Calculated properties

Calculations on hexagonal diamond Si (P63/mmc, no. 194) (under biaxial strain of -1.5% in the (10-10) plane) with WC yield a mean atomic volume of 19.9 A^3/atom. Experiment gives unstrained Si (Fd-3m) a volume of 20.02 Å³/atom (diffraction).